Simulation summary

Compound	Symmetry	Case	Theory	Remark	Result	measured
Ta2SbAsO10	Pm	at 10 GPa	PBE	-	length of lattice vector a 3.799 Å; b lattice parameter 3.736 Å; c 12.70 Å; D_calc 6.619 g/cm^3; avg. NN distance rNN 1.860 Å	-
Sr2RuSnO6	P4/mmm	at 8 GPa	PBE	not the ground state	length of lattice vector a 3.954 Å; c 8.061 Å; D_calc 6.468 g/cm^3; avg. NN distance rNN 2.139 Å	-
rhombohedral Zr5AsPTe4	R3m, no. 160	ε_biax = +2% in the (0001) plane	PBE+D3(BJ)	-	length of lattice vector a 3.869 Å; c 59.86 Å; D_calc 6.884 g/cm^3; avg. NN distance rNN 2.759 Å; shortest bond length from Zr to its first coordination sphere 2.595 Å; first-shell Zr bond distance (max.) 2.972 Å	-
Au2BiSbS4	Cc	+1.5% uniaxial strain along [001]	PBE	doubtful: the cell may not be fully relaxed	length of lattice vector a 18.69 Å; b lattice parameter 4.222 Å; c 14.42 Å; D_calc 5.184 g/cm^3; first-shell Bi bond distance (max.) 2.928 Å; ⟨ε⊥⟩ -0.302 %	-
orthorhombic PbSn2In3Li2	Pmmm, no. 47	ε_biax = -0.75% in the (001) plane	PBE	-	length of lattice vector a 4.499 Å; b lattice parameter 4.681 Å; c 9.495 Å; D_calc 6.668 g/cm^3; avg. NN distance rNN 3.233 Å; shortest bond length from Pb to its first coordination sphere 3.246 Å	-
rhombohedral ordered Ge0.2Si0.8	R3m, no. 160	uniaxial [0001] strain of +2%	PBEsol	-	length of lattice vector a 3.860 Å; c 48.36 Å; D_calc 2.954 g/cm^3; avg. NN distance rNN 2.374 Å; shortest bond length from Si to its first coordination sphere 2.368 Å; first-shell Si bond distance (max.) 2.431 Å	-
orthorhombic Rh2Mn3O8	Cmce, no. 64	-	PBE+U	-	length of lattice vector a 6.047 Å; b lattice parameter 13.37 Å; c 7.403 Å	-
rhombohedral ordered Cs0.5K0.5Cl0.5I0.5	R3m, no. 160	-	PBE	-	length of lattice vector a 5.000 Å; c 25.02 Å; D_calc 3.074 g/cm^3; avg. NN distance rNN 3.447 Å	-
vacancy-ordered double perovskite Cs2SnCl6	Fm-3m	at 0.5 GPa	r2SCAN	-	length of lattice vector a 10.35 Å; D_calc 3.576 g/cm^3; avg. NN distance rNN 2.721 Å; shortest bond length from Sn to its first coordination sphere 2.452 Å; first-shell Sn bond distance (max.) 2.452 Å; ΔV/V -3.698 %	Cs2SnCl6 (K2PtCl6 type (J1_1), Fm-3m) at ambient pressure: a = 10.37 Å
monoclinic PtNiPr2O6	P21/c, no. 14	-	PBE+U	-	length of lattice vector a 5.510 Å; b lattice parameter 5.799 Å; c 9.624 Å; lattice angle β of the conventional cell 124.9 deg	-
Pb2SnTiO6	P4/mmm	-	LDA	-	length of lattice vector a 3.965 Å; c 7.887 Å; D_calc 9.068 g/cm^3; avg. NN distance rNN 2.111 Å	-
tetragonal Ir9GdGe2	I41/amd, no. 141	-	PBE+U	-	length of lattice vector a 10.60 Å; c 6.911 Å	-
hexagonal Hf2S	P63/mmc, no. 194	ε_biax = +1.5% in the (11-20) plane	PBE	-	length of lattice vector a 3.410 Å; c 11.97 Å; D_calc 10.87 g/cm^3; avg. NN distance rNN 2.647 Å; shortest bond length from Hf to its first coordination sphere 2.647 Å; first-shell Hf bond distance (max.) 2.660 Å	unstrained Hf2S (P63/mmc): a = 3.37, c = 11.79 Å (X-ray diffraction), density = 11 g/cm³ (x-ray)
monoclinic FeLi2C2O6	P21/c, no. 14	-	PBE+U	-	length of lattice vector a 5.239 Å; b lattice parameter 7.528 Å; c 8.040 Å; lattice angle β of the conventional cell 112.0 deg	-
ScCoTe	F-43m	-	PBEsol	-	length of lattice vector a 5.976 Å; D_calc 7.205 g/cm^3; avg. NN distance rNN 2.588 Å	-
tetragonal PbCaSe2	P4/mmm, no. 123	-	PBE	-	length of lattice vector a 4.319 Å; c 6.099 Å; D_calc 5.914 g/cm^3; avg. NN distance rNN 3.049 Å	-
Zr3HfO8	P-4m2	-1.5% biaxial strain in the (110) plane	PBEsol	-	length of lattice vector a 3.559 Å; c 10.17 Å; D_calc 7.479 g/cm^3; avg. NN distance rNN 2.071 Å; shortest bond length from O to its first coordination sphere 2.071 Å; first-shell O bond distance (max.) 2.072 Å	-
ScAlO3	R3c	-1.2% uniaxial strain along [0001]	PBEsol	-	length of lattice vector a 5.081 Å; c 12.98 Å; D_calc 4.116 g/cm^3; avg. NN distance rNN 1.911 Å; shortest bond length from Sc to its first coordination sphere 2.057 Å; first-shell Sc bond distance (max.) 2.200 Å	unstrained ScAlO3 (perovskite, Pnma): density = 4.28 g/cm³
orthorhombic Al4Cu2NiAg	Pmmm, no. 47	ε_biax = +3% in the (001) plane	PBE	-	length of lattice vector a 3.088 Å; b lattice parameter 6.031 Å; c 6.027 Å; D_calc 5.940 g/cm^3; avg. NN distance rNN 2.598 Å; shortest bond length from Ag to its first coordination sphere 2.705 Å	-
orthorhombic Cd3SeTe2	Immm, no. 71	-	PBEsol	-	length of lattice vector a 4.123 Å; b lattice parameter 5.898 Å; c 12.58 Å; D_calc 7.289 g/cm^3; avg. NN distance rNN 2.885 Å	-
tetragonal NiCoSi4	P4/nmm, no. 129	-	PBE	-	length of lattice vector a 3.798 Å; c 10.83 Å; D_calc 4.889 g/cm^3; avg. NN distance rNN 2.313 Å	-
tetragonal Mo4VSi10	I4/mmm, no. 139	uniaxial [001] strain of +1.6%	PBEsol	-	length of lattice vector a 3.166 Å; c 39.72 Å; D_calc 5.968 g/cm^3; avg. NN distance rNN 2.581 Å; shortest bond length from V to its first coordination sphere 2.567 Å; first-shell V bond distance (max.) 2.603 Å	-
monoclinic TiSiO4	P2, no. 3	-	PBEsol	-	length of lattice vector a 5.469 Å; b lattice parameter 5.935 Å; c 9.240 Å; D_calc 2.325 g/cm^3; avg. NN distance rNN 1.673 Å; lattice angle β of the conventional cell 91.22 deg	-
triclinic V4AgLuO12	P-1, no. 2	ε_biax = -0.5% in the (001) plane	PBEsol	-	length of lattice vector a 5.537 Å; b lattice parameter 7.060 Å; c 7.165 Å; D_calc 4.308 g/cm^3; avg. NN distance rNN 1.760 Å; shortest bond length from O to its first coordination sphere 1.617 Å	-
hexagonal MoTaTe4	P-6m2, no. 187	-	rev-vdW-DF2	-	length of lattice vector a 3.606 Å; c 13.89 Å; D_calc 8.357 g/cm^3; avg. NN distance rNN 2.768 Å; shortest bond length from Ta to its first coordination sphere 2.792 Å; first-shell Ta bond distance (max.) 2.792 Å	-
monoclinic ordered Ga0.25Al0.75N	Cm, no. 8	ε_biax = +1% in the (001) plane	PBEsol	-	length of lattice vector a 11.56 Å; b lattice parameter 3.162 Å; c 5.401 Å; D_calc 3.963 g/cm^3; avg. NN distance rNN 1.903 Å; shortest bond length from Ga to its first coordination sphere 1.940 Å	-
CrPS4	-	sheet	PBE	-	length of lattice vector a 7.345 Å; b lattice parameter 10.90 Å; avg. NN distance rNN 2.121 Å; height difference Δz between the highest and lowest atoms 3.708 Å	-
orthorhombic SiCO4	Cmmm, no. 65	-	PBE+D3(BJ)	-	length of lattice vector a 6.075 Å; b lattice parameter 6.389 Å; c 2.404 Å; D_calc 3.705 g/cm^3; avg. NN distance rNN 1.620 Å; shortest bond length from O to its first coordination sphere 1.573 Å	-
Zr4Al3C6	P63/mmc	-	r2SCAN	-	length of lattice vector a 3.348 Å; c 33.04 Å; D_calc 5.363 g/cm^3; avg. NN distance rNN 2.169 Å; shortest bond length from Al to its first coordination sphere 1.933 Å; first-shell Al bond distance (max.) 2.052 Å	-
rhombohedral ordered Na0.5Li0.5Cl0.5Br0.5	R3m, no. 160	uniaxial [0001] strain of -0.75%	PBE	-	length of lattice vector a 3.958 Å; c 19.41 Å; D_calc 2.748 g/cm^3; avg. NN distance rNN 2.741 Å; shortest bond length from Na to its first coordination sphere 2.813 Å; first-shell Na bond distance (max.) 2.951 Å	-
ZrTiSe4	P2/m	-1.2% biaxial strain in the (100) plane	r²SCAN+D3(BJ)	-	length of lattice vector a 6.122 Å; b lattice parameter 3.627 Å; c 6.284 Å; D_calc 5.415 g/cm^3; avg. NN distance rNN 2.582 Å; shortest bond length from Zr to its first coordination sphere 2.657 Å	-
triclinic ordered Sn0.5Ge0.5Se0.5S1.5	P1, no. 1	uniaxial [001] strain of -0.5%	PBEsol	-	length of lattice vector a 5.696 Å; b lattice parameter 5.799 Å; c 6.198 Å; D_calc 3.866 g/cm^3; avg. NN distance rNN 2.286 Å; shortest bond length from Sn to its first coordination sphere 2.421 Å	-